hexagonal lithium peroxide (P6₃/mmc), -1.5% (11-20) biaxial strain by GW (G0W0 from PBE) → calculated band-gap energy 5.41 eV [measured: unstrained LiO (P63/mmc): optical gap 3.0 eV (powder, 295 K, UV/Vis diffuse reflectance)]
A15 V3Si (Pm-3n), at 3 GPa by PBEsol → calculated band-gap energy 0.00 eV [measured: V3Si (Pm-3n) at ambient pressure: band gap 0 eV (a metal, no gap)]